crystal & symmetry & case & measured & functional & remark & result \\
\hline
intermetallic InYScAl & F-43m & - & - & rSCAN & - & electronic density of states near the Fermi level (within about 0.2 eV) 0.454 states/eV per atom; mean Fermi speed 3.536 10⁵ m/s \\
strontium sulfide SrS & P6$_3$/mmc & - & SrS (Fm-3m): band gap = 4.32 eV (an indirect gap, at an unstated temperature) & hybrid DFT (HSE06) & - & calculated VBM–CBM gap 3.74 eV \\
CaWO4 & I41/a & - & - & RS-DDH & - & calculated VBM–CBM gap 6.69 eV \\
AlIn$_3$P$_3$As & Amm2 & (010) in-plane biaxial strain of +1.2% & - & r2SCAN+D3(BJ)-ATM & - & ΔE vs. the undeformed cell 3.142 meV/atom; mean in-plane normal stress in the tension-positive convention 1.681 GPa \\
mercury oxide HgO & P3$_2$21 & +0.8% uniaxial strain parallel to [0001] & unstrained HgO (Imm2): volume = 16.13 Å³/atom (diffraction) & DFT (LDA) & - & V/N 15.4 A^3/atom \\
yttrium silver hafnium sulfide YAgHfS$_4$ & Imma & - & - & GW (G0W0 from r2SCAN) & - & calculated minimum vertical band gap 1.758 eV \\
Ga$_2$In$_2$AsSb$_3$ & Cm & 3 GPa & - & PET-MAD-S 1.6 (machine-learned potential) & - & softest optical mode frequency at q = 0 (negative if unstable) 37.98 1/cm \\
calcium lutetium sulfide CaLuS$_2$ & P4/mmm & - & - & PET-MAD-S 1.6 (machine-learned potential) & without LO-TO splitting & maximum zone-center phonon frequency (no LO-TO splitting) 311 1/cm \\
HfTeS4 & C2/m & - & - & SevenNet-l3i5+D3(BJ) (machine-learned potential) & - & maximum zone-centre vibrational frequency of the computational cell 323.1 1/cm \\
CaMg$_2$AsBi & P3m1 & - & - & DFT (LDA) & doubtful: it includes the strain energy of another functional's geometry & ΔE$_f$ -0.76 eV/atom \\
SrCdO2 & Pnma & on the lattice of SrZnO2 & - & hybrid DFT (HSE06) & - & calculated VBM–CBM gap 2.21 eV \\
Ga3AlAsSb3 & P3m1 & -2% uniaxial strain along [11-20] & - & DFT-PBEsol & - & softest optical mode frequency at q = 0 (negative if unstable) 35.76 1/cm \\
potassium gold fluoride KAuF$_6$ & R-3 & - & KAuF6 (R-3m): volume = 14.83 Å³/atom (diffraction) & BEEF-vdW & - & V/N 16.3 A^3/atom \\
tantalum tungsten molybdenum phosphide TaW$_2$MoP$_4$ & Pmm2 & - & - & DFT-PBEsol & - & V/N 14.5 A^3/atom \\
Ni$_4$Co$_4$AsP$_3$ & I4mm & 2.5 GPa & - & hybrid DFT (HSE06) & - & calculated VBM–CBM gap 0.00 eV \\
CdO & Fm-3m & - & volume = 12.95 Å³/atom (diffraction) & DFT (r2SCAN) & - & V/N 13.2 A^3/atom \\
Mo$_2$Zr$_2$C$_3$Si & Imm2 & - & - & DFT-PBEsol & - & V/N 12.8 A^3/atom \\
tantalum titanium tungsten carbide Ta$_2$TiWC$_2$ & P3m1 & - & - & hybrid DFT (HSE06) & doubtful: it includes the strain energy of another functional's geometry & ΔE$_f$ -0.64 eV/atom \\
Mo2P3 & P-6m2 & +1.5% biaxial strain in the (0001) plane & - & HISS & - & softest optical mode frequency at q = 0 (negative if unstable) 154.6 1/cm \\
zirconium vanadium tin germanide Zr$_2$V$_2$SnGe & Imma & - & - & optB88-vdW & - & electronic density of states near the Fermi level (within about 0.4 eV) 0.568 states/eV per atom \\
TiMo2 & Fd-3m & - & - & MACE-MPA-0 (machine-learned potential) & - & V/N 16.7 A^3/atom \\
Sr2CaInC & P4/mmm & - & - & WC & - & ΔE$_f$ 0.02 eV/atom \\
Pt₃TeSSe₄ & P3m1, trigonal & ε_biax = +1% in the (0001) plane & - & r2SCAN+D3(BJ) & - & strain perpendicular to the (0001) plane -2.217 % \\
S & P3$_2$21 & shear strain of +1.2% between the [1-100] and [11-20] directions & - & PBEsol0 & - & calculated minimum vertical band gap 4.176 eV \\
palladium boride Pd$_2$B & P6$_3$/mmc & - & - & DFT (r2SCAN) & - & softest optical mode frequency at q = 0 (negative if unstable) 40.77 1/cm \\
ZnSrBaB$_2$O$_6$ & Cm & - & - & DFT (r2SCAN) & - & mean bond length between the Zn site and its 6 nearest neighbours 2.154 Å \\
Ca4As2BrI & R-3m & +4.5% shear strain between [11-20] and [1-100] & - & hybrid DFT (HSE06) & - & calculated VBM–CBM gap 2.10 eV \\
tungsten palladium silicide WPdSi$_2$ & P4/mmm & - & - & hybrid DFT (HSE06) & - & calculated VBM–CBM gap 0.00 eV \\
beryllium cadmium zinc telluride BeCd$_2$ZnTe$_4$ & R3m & - & - & DFT (r2SCAN) & without LO-TO splitting & maximum zone-center phonon frequency (no LO-TO splitting) 463 1/cm \\
sodium scandium cadmium chloride NaScCdCl$_6$ & P3 & - & - & BLYP & - & softest optical mode frequency at q = 0 (negative if unstable) -41.98 1/cm \\
ScSeF & P6$_3$/mmc & - & - & GW (G0W0 from r2SCAN) & - & calculated VBM–CBM gap 2.36 eV \\
intermetallic TaNbMo$_6$ & P4/mmm & - & - & DFT (r2SCAN) & without LO-TO splitting & maximum zone-center phonon frequency (no LO-TO splitting) 260 1/cm \\